Computed values

[LDA] NiAg3, (111) slab, ≈9-Å-thick layer: work function Φ = 4.96 eV
[GGA-PBEsol] ZrTi2N3 (Immm), (010) surface, 8.8 Å film: work function Φ = 2.52 eV
[GGA-PBEsol] B20 MnSi(001) surface, 9.0 Å slab: work function Φ = 4.36 eV
[WC] MnAl12 (Im-3), (001) surface, 7.4 Å film: work function Φ = 4.00 eV
[GGA-PBEsol] TaWMoSi6(100) surface (Fmm2), 9.1 Å slab: work function Φ = 4.30 eV
[PBE+D3(BJ)] VSSe (P63mc), ultrathin sheet, 1L (remark: doubtful): work function Φ = 5.41 eV
[GGA-PBEsol] Ta (Im-3m), (001) surface, 11.5 Å film: work function Φ = 3.92 eV; vs expt.: work function = 4.15 eV (single crystal, (001) face)
[LDA] PdTiMoSe6 (Cm), ultrathin sheet, 1L (remark: doubtful): work function Φ = 5.46 eV
[LDA] YMnAl(100) surface (P4/nmm), 4.2 Å slab (remark: doubtful): work function Φ = 3.25 eV
[r²SCAN] ZrSi2, (110) slab, ≈7-Å-thick layer: work function Φ = 3.08 eV
[GGA-PBE] WTiO4 (I-4m2), (100) surface, 7.9 Å film: work function Φ = 3.91 eV
[GGA-PBEsol] CdIn2 (C2/m), (001) surface, 22.8 Å film: work function Φ = 4.05 eV
[r²SCAN] FeSi-type CrSi(001) surface, 11.4 Å slab (remark: doubtful): work function Φ = 4.42 eV; vs expt.: CrSi (P213): work function = 3.47 eV (298 K)
[GGA-PBE] HfWC(11-20) surface (P3m1), 4.6 Å slab: work function Φ = 3.47 eV
[GGA-PBEsol] MnVO4(100) surface (Cmmm), 9.4 Å slab: work function Φ = 6.31 eV
[GGA-PBEsol] orthorhombic PtSi(001) surface (Pnma), 11.9 Å slab: work function Φ = 4.77 eV; vs expt.: PtSi (Pnma): work function = 4.97 eV
[LDA] ScTaS6 (Pm), ultrathin sheet, 1L (remark: doubtful): work function Φ = 4.61 eV
[GGA-PBE] 2H-TaS2 (P63/mmc), ultrathin sheet, 1L: work function Φ = 5.95 eV; vs expt.: TaS2 (P63/mmc): work function = 5.6 eV
[r²SCAN] Pb3Se2Te (C2/m), (010) surface, 6.7 Å film: work function Φ = 4.56 eV
[r²SCAN] rock-salt EuO(110) surface, 8.8 Å slab: work function Φ = 2.48 eV; vs expt.: EuO (Fm-3m): work function = 2 eV
[GGA-PBE] PdNiGeSi, (010) slab, ≈12-Å-thick layer with the outermost Ge substituted by Pt, indices in the ordered crystal's lattice basis: work function Φ = 4.94 eV
[GGA-PBE] TaTiSi2(100) surface (Cmmm), 10.5 Å slab: work function Φ = 4.06 eV
[RPBE] TiMoC(11-20) surface (P3m1), 7.5 Å slab: work function Φ = 2.87 eV
[PBEsol+D3(BJ)] dhcp Cu(0001) surface, 10.4 Å slab (remark: doubtful: the k-mesh, or the interpolation on it, may be too coarse): work function Φ = 5.03 eV; vs expt.: Cu (fcc, Fm-3m): work function = 4.65 eV (polycrystal, photoelectric)
[r²SCAN] InSn (P4/mmm), (110) surface, 9.4 Å film: work function Φ = 4.18 eV
[r²SCAN] BeZrB, (11-20) film, about 8 Å thick (on the ordered crystal's own axes): work function Φ = 3.78 eV
[r²SCAN] hcp Hf(11-20) surface (P63/mmc), 4.8 Å slab: work function Φ = 3.39 eV; vs expt.: Hf (P63/mmc): work function = 3.53 eV (thermionic)
[GGA-PBEsol] MoIr(11-20) surface (P-6m2), 8.2 Å slab: work function Φ = 4.65 eV
[GGA-PBEsol] Mn3FeTe4(10-10) surface (P-3m1), 3.5 Å slab: work function Φ = 4.48 eV
[rev-vdW-DF2] graphite (C) (P63/mmc), ultrathin sheet, 3-layer stack (remark: doubtful): work function Φ = 4.45 eV; vs expt.: C (P63/mmc): work function = 4.8 eV (film, 7 layers, Kelvin probe force microscopy in ultra-high vacuum)
[GGA-PBE] PtPdGe2 (Pmn21), (100) surface, 5.5 Å film: work function Φ = 4.53 eV
[GGA-PBE] W3Mo2, (100) film, about 13 Å thick ({211} on the underlying cubic axes): work function Φ = 4.34 eV